First-principles data

compound & symmetry & system & theory & remark & result & measured \\
\hline
CuPSe & Pnma & - & r²SCAN & - & rms displacement at 298 K (Cu, a) 0.100 Å; rms displacement at 298 K (Cu, b) 0.123 Å; rms displacement at 298 K (Cu, c) 0.106 Å; rms displacement at 298 K (P, a) 0.084 Å; rms displacement at 298 K (P, b) 0.095 Å; rms displacement at 298 K (P, c) 0.090 Å & - \\
VSbO4 (vanadium antimonate) & P21/c, no. 14 & 300 K & r²SCAN & - & frequency below which heat is carried in 100 nm grains (50%) 128 cm-1; frequency below which heat is carried in 100 nm grains (90%) 306 cm-1 & - \\
Bi6O8S & R-3, no. 148 & - & r²SCAN & - & highest polar longitudinal frequency 607 cm-1 & - \\
TaN (tantalum(III) nitride) & I41md, no. 109 & - & HSE06+SOC & - & undoped carriers of each sign (600 K) 2.5e+16 per cm³; undoped carriers of each sign (900 K) 5.8e+17 per cm³ & - \\
BaLa4Cu4FeO13 & P4/m, no. 83 & - & r2SCAN+U & - & rms displacement at 298 K (Fe, c) 0.054 Å; rms displacement at 298 K (Fe, perpendicular to c) 0.064 Å; rms displacement at 298 K (O, c) 0.088 Å; rms displacement at 298 K (O, perpendicular to c) 0.095 Å & - \\
indium chromium selenide InCrSe3 & Pnma, no. 62 & 300 K & r2SCAN+rVV10 & - & lattice thermal conductivity (a) 3.1 W/(m K); lattice thermal conductivity (b) 12 W/(m K); lattice thermal conductivity (c) 2.9 W/(m K) & - \\
BaZn2Sb2 & Pnma & - & r2SCAN+SOC & The undoped crystal's own electrons and holes change the coefficient by 10 μV/K or more up to 10¹⁹ per cm³ at 300 K, up to 10²⁰ at 600 K and up to 10²⁰ at 900 K, and the second set's often at heavier doping and lower temperature too. Those values, of which some even have their sign reversed, hang on the overlap, and on giving electrons and holes the same relaxation time. r2SCAN can close a real gap. HSE06 gives these bands a gap of 0.05 eV & undoped Seebeck coefficient (300 K) -46 μV/K; undoped Seebeck coefficient (600 K) -56 μV/K; undoped Seebeck coefficient (900 K) -56 μV/K & - \\
WMo3Te2Se6 & P-6m2, no. 187 & 300 K & r2SCAN+rVV10 & - & median speed (heat carriers along the best direction) 2.3 km/s; median lifetime (heat carriers along the best direction) 39 ps & - \\
Mg4P6N12S & I-43m & - & r²SCAN & signs depend on the cell's orientation & Pockels coefficient (r41) -0.91 pm/V & - \\
strontium zinc nitride Sr2ZnN2 & I4/mmm, no. 139 & - & r²SCAN & - & mean phonon frequency (Sr) 133 cm-1; mean phonon frequency (Zn) 185 cm-1; mean phonon frequency (N) 392 cm-1 & - \\
Ho(OH)3 (holmium trihydroxide) & P63/m, no. 176 & - & r²SCAN & - & volume 8.4 Å³ per atom & volume 8.63 Å³/atom (diffraction) \\
Cd4OS3 & Pmn21 & - & r²SCAN & - & static dielectric constant 9.8 & - \\
Lu(CH3ON)2(HCO2)3 & C2, no. 5 & - & r²SCAN & - & elastic constant (C44) 14.5 GPa; elastic constant (C55) 12.5 GPa; elastic constant (C66) 23.9 GPa; elastic constant (C15) 0.9 GPa; elastic constant (C25) -0.4 GPa; elastic constant (C35) -1.4 GPa & - \\
CdTiO3 & Pmc21 & - & r²SCAN & - & electronic permittivity 6.20; refractive index 2.49; birefringence 0.040; reflectance below the gap 0.182; electronic polarisability 8.34 Å³ per formula unit; highest polar longitudinal frequency 762 cm-1 & - \\
BaSiO3 (barium metasilicate) & C2/c, no. 15 & - & r²SCAN & - & electron Frohlich coupling 2.98; electron polaron binding 147 meV; electron polaron mass 0.89 m_e; hole Frohlich coupling 15.4; mean longitudinal polar phonon 47 meV & - \\
barium niobium fluoride BaNb2F12 & P1, no. 1 & - & r²SCAN & signs depend on the cell's orientation & Pockels coefficient (r43) 0.66 pm/V; Pockels coefficient (r21) 0.53 pm/V; Pockels coefficient (r13) -0.48 pm/V; Pockels coefficient (r23) 0.46 pm/V; Pockels coefficient (r52) -0.41 pm/V; Pockels coefficient (r33) 0.40 pm/V & - \\
magnesium mercury cadmium telluride MgHg2Cd2Te5 & I-4m2, no. 119 & p-type carriers & HSE06+SOC & - & Seebeck coefficient at 300 K (doping 1e+18 per cm³) 448 μV/K; Seebeck coefficient at 300 K (doping 1e+19 per cm³) 262 μV/K; Seebeck coefficient at 300 K (doping 1e+20 per cm³) 107 μV/K; Seebeck coefficient at 300 K (doping 1e+21 per cm³) 26 μV/K & - \\
half-Heusler MgCuSb & F-43m & holes & r2SCAN+SOC & The undoped crystal's own electrons and holes change the coefficient by 10 μV/K or more up to 10²¹ per cm³ at 300 K, up to 10²¹ at 600 K and up to 10²¹ at 900 K, and the second set's often at heavier doping and lower temperature too. Those values hang on the overlap, and on giving electrons and holes the same relaxation time. r2SCAN can close a real gap. HSE06 gives these bands no gap & highest power factor over relaxation time (300 K) 1.4 ×10¹⁰ W/(m K² s); highest power factor over relaxation time (600 K) 5.7 ×10¹⁰ W/(m K² s); highest power factor over relaxation time (900 K) 12 ×10¹⁰ W/(m K² s) & - \\
AgGaO2 (silver gallate) & I-42d, no. 122 & - & r²SCAN & - & highest phonon frequency 751 cm-1; mean phonon frequency 299 cm-1; Debye temperature of the mean phonon frequency 574 K; widest phonon gap 146 cm-1; zero point energy 55.7 meV/atom; isochoric specific heat at 298 K 0.384 J/(g K) & - \\
fluorite-type PtIn2 & - & - & r²SCAN & - & superconducting temperature at other mu star (0.10) 0.14 K; superconducting temperature at other mu star (0.16) 0.00 K & - \\
marcasite-type iron diphosphide & Pnnm, no. 58 & - & HSE06+SOC & - & undoped conductivity over relaxation time (900 K) 0.0011 ×10¹⁸ per Ω m s & - \\
AgCoRhF6 & P312 & at 300 K & r2SCAN+U & - & frequency below which heat is carried (50%) 49 cm-1; frequency below which heat is carried (90%) 176 cm-1 & - \\
barium copper scandium sulfide BaCuScS3 & Cmcm, no. 63 & - & r2SCAN+SOC & The undoped crystal's own electrons and holes change the coefficient by 10 μV/K or more up to 10¹⁸ per cm³ at 900 K, and the second set's often at heavier doping and lower temperature too. Those values hang on the gap, and on giving electrons and holes the same relaxation time. r2SCAN usually makes a gap too narrow. HSE06 gives these bands a gap of 1.76 eV & undoped conductivity over relaxation time (a, 600 K) 0.00028 ×10¹⁸ per Ω m s; undoped conductivity over relaxation time (a, 900 K) 0.016 ×10¹⁸ per Ω m s; undoped conductivity over relaxation time (b, 600 K) 7.6e-05 ×10¹⁸ per Ω m s; undoped conductivity over relaxation time (b, 900 K) 0.0044 ×10¹⁸ per Ω m s; undoped conductivity over relaxation time (c, 600 K) 0.00011 ×10¹⁸ per Ω m s; undoped conductivity over relaxation time (c, 900 K) 0.0065 ×10¹⁸ per Ω m s & - \\
MgNb2O6 (magnesium metaniobate) & P42/mnm, no. 136 & conduction electrons & r2SCAN+SOC & - & Seebeck coefficient at 300 K (doping 1e+18 per cm³) -672 μV/K; Seebeck coefficient at 300 K (doping 1e+19 per cm³) -474 μV/K; Seebeck coefficient at 300 K (doping 1e+20 per cm³) -276 μV/K; Seebeck coefficient at 300 K (doping 1e+21 per cm³) -89 μV/K & - \\